Calculated properties

Within DFT-PBEsol, beta-cuprous chloride is found to have a mean atomic volume of 18.5 Å³/atom. Experiment gives it a volume of 21.25 Å³/atom (diffraction).
Al4P3Sb (R3m, No. 160) (+1% uniaxial strain along [0001]) was studied in PET-MAD-S 1.6+D3(BJ) (machine-learned potential), where its strain energy per atom equals 0.830 meV atom⁻¹ and its stress along the uniaxial loading direction (positive for tension) equals 1.251 GPa.
FePtPdNi (Pmmm) (+1.5% biaxial strain in the (010) plane, other dimensions held) was studied in LAK, where its electronic density of states near the Fermi level (within about 0.2 eV) equals 0.542 states/eV per atom, its average band velocity magnitude at E_F equals 4.213 10⁵ m/s, its spin polarisation in the vicinity of the Fermi level equals -61.73 % and its largest atomic spin magnetic moment equals 3.503 μB.
Co3Na4O6 (Cm, No. 8) was studied in PBE+U, where its lattice constant a equals 11.37 Å, its cell parameter along the b axis equals 8.430 Å, its c equals 8.339 Å and its conventional unit cell angle β equals 109.4 degrees.